HfGeO4 (space group I41/a); AM05; cell parameter a 4.848 Å; unit-cell parameter c 10.484 Å; vs measured: a = 4.849 Å (scheelite, X-ray diffraction)
zinc-blende beryllium sulfide (space group F4̄3m, No. 216); HSE06 hybrid DFT; calculated energy gap 4.08 eV; vs measured: band gap = 5.5 eV
DyFeO₃ orthoferrite; HSEsol (remark: of the electrons alone, at long wavelengths); refr. index 2.25; birefringence magnitude 0.0516; vs measured: size of the birefringence = 0.034 (orthorhombic perovskite, at 633 nm)
sillenite bismuth silicon oxide; optB88-vdW; ΔE_f -1.54 eV per atom
cubic rubidium hexabromotellurate; r2SCAN0; cell volume per atom 35.4 A^3/atom
huntite-type gadolinium iron borate; PBE+U; bulk modulus B_0 158 GPa
Sn4As3 (space group R-3m); r2SCAN0; ΔE_f 0.02 eV per atom
FeI2 (space group P-3m1); HSEsol; ΔE_f -0.59 eV per atom; vs measured: formation enthalpy = -27 kcal/mol (298 K)
CsSmGeSe4 (space group P212121); revPBE; cell volume per atom 35.1 A^3/atom; vs measured: volume = 31.04 Å³/atom (298 K, diffraction)
β-strontium cyanamide, geometry optimized with r2SCAN; QSGW with the vertex; calculated energy gap 6.03 eV
InVO4 (space group Cmcm); revPBE, Reuss's bound, as under hydrostatic pressure; bulk modulus B_0 71 GPa; vs measured: bulk modulus = 69 GPa (CrVO4-type)
chalcopyrite cadmium tin arsenide; GGA-PBE; C33 65.9 GPa; C44 31.0 GPa; C66 30.3 GPa
BiMg₂VO₆ (space group Pnma, No. 62); PBE+U; ion-clamped dielectric constant 3.98
cesium manganese bromide (space group P6₃/mmc, No. 194); LAK; calculated energy gap 3.58 eV
diamond cubic tin; GGA-PBE; C33 55.2 GPa; C44 26.1 GPa; C66 26.1 GPa; vs measured: C44 = 36.2 GPa (gray tin)
SiB6 (space group Pm-3m); RPBE (remark: from a calculation that gave no moduli); C11 393 GPa; C12 21.3 GPa; C13 21.3 GPa; C33 393 GPa; C44 -10.4 GPa; C66 -10.4 GPa
iron digermanide (space group I4/mcm, No. 140); HSE06 hybrid DFT (remark: in its own antiferromagnetic order); total magnetic moment per atom 0.00 μB per atom
B2 LaAg; r2SCAN+D4; C33 73.9 GPa; C44 23.1 GPa; C66 23.1 GPa; vs measured: C44 = 20.9 GPa (270 K, elastic constant measurement)
Bi2Hg3S2Cl8 (space group C2/m); SCAN; calculated energy gap 3.24 eV; vs measured: band gap = 3.26 eV (optical measurement)
Gd₅Si₃ (space group P6₃/mcm, No. 193); GGA-PBEsol; cell parameter a 8.486 Å; unit-cell parameter c 6.280 Å; vs measured: a = 8.51 Å
copper aluminate (space group Fd3̄m, No. 227); HSEsol (remark: in its own antiferromagnetic order); total magnetic moment per atom 0.00 μB per atom
monazite lanthanum phosphate; revPBE+D3; polycrystalline shear modulus G 50.4 GPa; aggregate Young's modulus 131 GPa; ν (polycrystalline) 0.298; C11 232 GPa; C12 68.2 GPa; C13 65.4 GPa; vs measured: shear modulus = 58 GPa (polycrystal), Young's modulus = 133 GPa (monazite), Poisson's ratio = 0.28 (monazite)
tetragonal sodium thioantimonate; r2SCANh (remark: the highest polar mode's); TO(Γ) frequency 400 cm^-1
cubic indium phosphide (space group F4̄3m, No. 216); GGA-PBEsol; cell volume per atom 25.4 A^3/atom; vs measured: volume = 25.27 Å³/atom (diffraction)
trippkeite (copper(II) metaarsenite); HSE06 hybrid DFT; cell parameter a 8.883 Å; unit-cell parameter c 5.562 Å; vs measured: a = 8.57 Å (trippkeite, X-ray powder diffraction)
PrFe₄P₁₂ (space group Im3̄, No. 204); r2SCANh; bulk modulus B_0 168 GPa
high-temperature Ru₂Ge₃; BLYP; calculated energy gap 0.42 eV; vs measured: band gap = 0.34 eV (high-temperature, thermal gap)
CsTmZnTe3 (space group Cmcm); AM05 (remark: 4f levels left out); calculated minimum direct energy gap 1.31 eV
PbTaSe2 (space group P-6m2); optB86b-vdW; total magnetic moment per atom 0.00 μB per atom
Ti₄Ni₂O (space group Fd3̄m, No. 227); vdW-DF-cx; ΔE_f -1.14 eV per atom
Bi7O5F11 (space group C2); HSE06+D3; ΔE_f -2.07 eV per atom
cobalt triantimonide (space group Im3̄, No. 204); rVV10; bulk modulus B_0 78 GPa; vs measured: bulk modulus = 84 GPa (skutterudite)